Crystal; Space group; Case; Functional; Result; experimental value
Hf2 O9 Pb3 Sn1; P4/mmm, tetragonal; -; r²SCAN; "theoretical density 9.922 g/cm^3; mean distance to the closest neighbouring atom 2.216 Å; a-axis length 4.114 Å; c-axis lattice parameter 12.28 Å; average distance from the Sn site to its 6 nearest neighbors 2.046 Å"; -
Pt4Pd2GeSi2; Immm; -1.5% uniaxial strain along [010]; PET-OMat-S (machine-learned potential); mean atomic volume 16.1 Å3/atom; -
C1 Ge1 Si2; R3m, rhombohedral; ε_[0001] = +3%, uniaxial; LDA; mean atomic volume 14.5 Å3/atom; -
tetragonal SrC2; -; ε_[110] = +3%, uniaxial; PBE; average lateral strain -0.393 %; -
Ir1 O8 Ru3; P2/m, monoclinic; [100], [001] shear strain component = +3%; MACE-MPA-0 (machine-learned potential); "E(ε) − E(0) 4.162 meV/atom; shear stress τ 4.093 GPa"; -
C1 Ge2 Si2 Sn1; P3m1, trigonal; ε_[0001] = -1%, uniaxial; PBEsol; mean atomic volume 19.4 Å3/atom; -
CoAuTl2Al2; R-3m; -; PBE; average DOS within approximately ±0.2 eV of the Fermi level 0.567 states/eV per atom; -
Cs2 I6 La1 Li1; Fm-3m, cubic; -; PBE; "a-axis length 12.32 Å; theoretical density 4.163 g/cm^3; mean distance to the closest neighbouring atom 3.293 Å"; Cs2 I6 La1 Li1 (elpasolite, Fm-3m): density = 4.3 g/cm³ (approximate value, Ce-doped)
ordered SnS1.5Se0.5; P3m1, trigonal; -; GW (G0W0 from LDA); theoretical min. direct gap 1.446 eV; -
Ge1 Si1 Ti1; F222, orthorhombic; -; r²SCAN; formation energy from the elements -0.44 eV/atom; -
Al1 As1 In4 Sb4; Imm2, orthorhombic; -; PET-OMat-S (machine-learned potential); mean atomic volume 33.8 Å3/atom; -
Al1 Ga2 P3; I-4m2, tetragonal; (110) biaxial strain, ε∥ = +2%, ε⊥ = 0; PET-MAD-S 1.6 (machine-learned potential); "E(ε) − E(0) 8.884 meV/atom; ⟨σ∥⟩ (tension positive) 3.326 GPa"; -
β-Si3N4; -; initially P63/m; HSE06@PBE; theoretical bandgap energy 5.79 eV; Si3N4 (amorphous): band gap = 5.0 eV (stoichiometric)
Li3Co2NiO6; C2/m; +1.6% biaxial strain in the (001) plane; LDA; magnetic moment per atom 0.08 μB/atom; -
O6 Pb2 Sn1 Zr1; P4/mmm, tetragonal; at the lattice parameters of Ba2ZrSnO6; HSE06@PBE; theoretical bandgap energy 3.54 eV; -
WMoO6; P4mm; -; PBE; "a-axis length 5.313 Å; theoretical density 5.382 g/cm^3; mean distance to the closest neighbouring atom 1.815 Å; minimum distance from O to its nearest neighbors 1.709 Å; largest O–ligand distance in the first coordination shell 1.908 Å"; -
Ge2 Sb4 Se1 Te7; Cm, monoclinic; -; rVV10; mean atomic volume 32.1 Å3/atom; -
8H-SiC; -; ε_[1-100] = -1.6%, uniaxial; PBE; electron effective mass m* 0.38 m_e; unstrained SiC (α, P63mc): electron mass = 0.6 m_e (averaged effective mass)
Ge1 Hf1 Si3 Ti1; C2, monoclinic; -; revPBE; average DOS within approximately ±0.2 eV of the Fermi level 0.349 states/eV per atom; -
Sc6InN7; C2/m; -; MACE-MPA-0 (machine-learned potential); formation energy from the elements -1.64 eV/atom; -
Mg3CdGe2Si2N8; P1; -; PBE; electron effective mass m* 0.26 m_e; -
Ca1 Hf1 O6 Ru1 Sr1; I-4, tetragonal; -; PBEsol; "a-axis length 5.545 Å; c-axis lattice parameter 8.019 Å; theoretical density 6.778 g/cm^3; mean distance to the closest neighbouring atom 2.088 Å"; -
ordered W0.75Mo0.25S2; P-6m2, hexagonal; uniaxial strain ∥ [1-100]: +1%, transverse dimensions constant; optB86b-vdW; theoretical min. direct gap 1.451 eV; W0.75Mo0.25S2 (alloy, P63/mmc): optical gap = 1.9 eV (1 layer, reflectance contrast at room temperature)
fcc Co; -; -; PBE; "elastic stiffness c12 172.6 GPa; elastic stiffness c44 144.5 GPa; maximum local spin moment 1.669 Bohr magnetons; VRH Poisson's ratio 0.295; isotropic aggregate VP 6.205 km/s; aggregate shear-wave velocity VS 3.348 km/s"; "C12 = 160 GPa (298 K), C44 = 92 GPa (298 K), Poisson's ratio = 0.337 (β (fcc), 298 K); Co (P63/mmc): transverse speed of sound = 3.1 km/s (293 K); Co (cubic close-packed (fcc), nanocrystalline, Fm-3m): ordered moment = 1.8 μB (film, 21.6 nm, for Co, 300 K, SQUID magnetometry); Co (hcp, P63/mmc): longitudinal speed of sound = 5730 m/s, or 5.73 km/s (293 K)"